Task: estimate the PET-OMat-S (machine-learned potential) result for hexagonal NaZnP [P6_3/mmc, hexagonal].
Answer: V/N 21 Å^3/atom

Task: estimate the DFT-HSE06 result for FeIn [P6/mmm].
Answer: mean density of states in a window of roughly ±0.2 eV centred on EF 0.321 states/eV per atom, degree of spin polarisation around EF -33.55 % and largest on-site spin moment 2.919 μB

Task: estimate the r2SCAN+D3(BJ) result for monoclinic ordered In1.5Al0.5S3 [Cm, monoclinic] (using the In3AlSe6 cell parameters).
Answer: mean nearest-neighbor separation 2.426 Å and d_avg (S site to first-shell neighbours) 2.518 Å

Q: What does PET-OMAD-S+D3(BJ) (machine-learned potential) give for ZnInGaS3Te [P1]?
A: The V/N is 23 Å^3/atom.

Q: What does MACE-MPA-0 (machine-learned potential) give for tetragonal LaTi2PdRh [I4mm, tetragonal]?
A: The Voigt–Reuss–Hill shear modulus is 21.11 GPa, the Young's modulus (Voigt–Reuss–Hill average) is 59.32 GPa, the C11 is 131.2 GPa, the C12 is 80.77 GPa, the C13 is 95.14 GPa and the C33 is 138.2 GPa.

Q: What does EAM (force field) give for AlPd3 [Pm-3m]?
A: The lowest zone-centre optic mode frequency (negative when imaginary) is 116.8 cm⁻¹.

In the lab, LiH2N (I-4) shows a formation enthalpy of -179.6 kJ/mol.
Q: What does r2SCAN+rVV10 give for tetragonal LiH2N [P-42_1m, tetragonal] (remark: doubtful: it includes the strain energy of another functional's geometry)?
A: The ΔHf is -0.6 eV per atom.

Experimentally, C5H3ClN2O2 (P1) has a = 3.76, b = 5.864, c = 7.019 Å (single crystal, 100 K, single-crystal X-ray diffraction, on the paper's own axes).
Q: What does r2SCAN+D3(BJ) give for triclinic C5H3ClN2O2 [P1, triclinic] (at 6 GPa)?
A: The length of lattice vector a is 3.330 Å, the lattice parameter b is 5.500 Å, the c lattice constant is 6.673 Å, the density ρ is 2.219 g/cm3, the mean nearest-neighbor separation is 1.221 Å and the minimum first-shell distance around H is 1.076 Å.

Q: What does DFT-PBEsol give for monoclinic ordered AuGaS0.5Se1.5 [C2, monoclinic]?
A: The hole conductivity effective mass (directional harmonic mean) is 0.209 m_0.

Task: estimate the r2SCANh result for trigonal ordered Cd0.75Zn0.25S0.5Te0.5 [P3m1, trigonal] (at 6 GPa).
Answer: calculated direct gap Eg,dir 1.145 eV

Q: What does PBEsol+SOC give for rhombohedral CuGePS [R3m, rhombohedral] (using the CuGePSe cell parameters)?
A: The mean density of states in a window of roughly ±0.2 eV centred on EF is 0.098 states/eV per atom.

Q: What does optB86b-vdW+U give for tetragonal AgZn2GaSe4 [I-42m, tetragonal] (-1.2% uniaxial deformation along [110])?
A: The calculated Eg is 0.8 eV.

Q: What does vdW-DF2 give for RbKPdBr4 [Pmmm] (at 6 GPa)?
A: The V/N is 29 Å^3/atom.

Task: estimate the BEEF-vdW result for MgPt3O8 [R-3m].
Answer: calculated Eg 0.0 eV

Task: estimate the DFT-r2SCAN result for orthorhombic HfIrCoIn [Imm2, orthorhombic].
Answer: length of lattice vector a 4.515 Å, lattice parameter b 4.516 Å, c lattice constant 6.387 Å, density ρ 13.88 g/cm3, mean nearest-neighbor separation 2.765 Å and average distance between Hf and its 8 nearest neighbours 2.766 Å

Q: What does Tersoff (force field) give for zincblende Si0.5Ge0.5 (+2.25% uniaxial deformation along [110])?
A: The V/N is 22 Å^3/atom.